rhombohedral B2CScZr (R3m) by DFT-PBEsol → phonon-limited resistivity at 300 K 15.6 μΩ cm
orthorhombic Ga2Si2Sr3 (Immm) by DFT-PBEsol → phonon-limited resistivity at 300 K 51.0 μΩ cm
trigonal Al2Au2Li (P-3m1) by DFT-PBEsol → phonon-limited resistivity at 300 K 7.9 μΩ cm
tetragonal Pd2Si2Sr (I4/mmm) by DFT-PBEsol → phonon-limited resistivity at 300 K 22.1 μΩ cm
Pa4Co4InSn3 (P-43m) by DFT (r2SCAN) → phonon-limited resistivity at 300 K 126.2 μΩ cm
tetragonal BaGeMg2Si (I4mm) by DFT-PBEsol → phonon-limited resistivity at 300 K 48.3 μΩ cm
hexagonal GeYbZn (P6_3mc) by DFT (r2SCAN) → phonon-limited resistivity at 300 K 22.5 μΩ cm
tetragonal PtSiTh (I4_1md) by DFT-PBEsol → phonon-limited resistivity at 300 K 101.6 μΩ cm
hexagonal AsCaH2Ni (P-6m2) by DFT-PBEsol → phonon-limited resistivity at 300 K 18.8 μΩ cm
hexagonal NPZr2 (P6_3/mmc) by DFT-PBEsol → phonon-limited resistivity at 300 K 16.4 μΩ cm
tetragonal LiPRu (P4/nmm) by DFT-PBEsol → phonon-limited resistivity at 300 K 21.8 μΩ cm
CsIr2As2 (I4/mmm) by DFT-PBEsol → phonon-limited resistivity at 300 K 29.4 μΩ cm
tetragonal CaPtSi3 (I4mm) by DFT (r2SCAN) → phonon-limited resistivity at 300 K 23.6 μΩ cm
orthorhombic Ba3Ge4K (Imm2) by DFT (r2SCAN) → phonon-limited resistivity at 300 K 131.3 μΩ cm
Li15SnSb2 (P-3m1) by DFT (r2SCAN) → phonon-limited resistivity at 300 K 31.0 μΩ cm
HfAu (P4/nmm) by DFT-PBEsol → phonon-limited resistivity at 300 K 15.3 μΩ cm
hexagonal CoSn2Zr6 (P-62m) by DFT (r2SCAN) → phonon-limited resistivity at 300 K 64.1 μΩ cm
orthorhombic H3RhSc (Cmcm) by DFT (r2SCAN) → phonon-limited resistivity at 300 K 8.4 μΩ cm
tetragonal HRhSc (P4/mmm) by DFT (r2SCAN) → phonon-limited resistivity at 300 K 6.9 μΩ cm
trigonal H2SSc2 (P-3m1) by DFT (r2SCAN) → phonon-limited resistivity at 300 K 14.7 μΩ cm
cubic AsIrSr (P2_13) by DFT (r2SCAN) → phonon-limited resistivity at 300 K 42.1 μΩ cm
C15 CaPd2 (Fd-3m) by DFT (r2SCAN) → phonon-limited resistivity at 300 K 21.3 μΩ cm
TcRh5 (P-6m2) by DFT-PBEsol → phonon-limited resistivity at 300 K 11.4 μΩ cm
tetragonal In5RhYb (P4/mmm) by DFT-PBEsol → phonon-limited resistivity at 300 K 12.6 μΩ cm
orthorhombic CeNi4Si (Cmmm) by DFT-PBEsol → phonon-limited resistivity at 300 K 21.0 μΩ cm
trigonal Ca5N (P-3m1) by DFT-PBEsol → phonon-limited resistivity at 300 K 17.7 μΩ cm
hexagonal CTa (P6_3/mmc) by DFT-PBEsol → phonon-limited resistivity at 300 K 30.0 μΩ cm; vs experiment: CTa (Fm-3m): resistivity 25 μΩ cm (295 K, handbook value)
Li2PtAg2 (R-3m) by DFT (r2SCAN) → phonon-limited resistivity at 300 K 4.1 μΩ cm
hexagonal B2C2LiSc (P-6m2) by DFT-PBEsol → phonon-limited resistivity at 300 K 10.2 μΩ cm
L12 Ir3Ti by DFT-PBEsol → phonon-limited resistivity at 300 K 11.8 μΩ cm
BaMg2Ag4Ge2 (P4/mmm) by DFT (r2SCAN) → phonon-limited resistivity at 300 K 17.0 μΩ cm
CuAu-type InMg by DFT (r2SCAN) → phonon-limited resistivity at 300 K 5.4 μΩ cm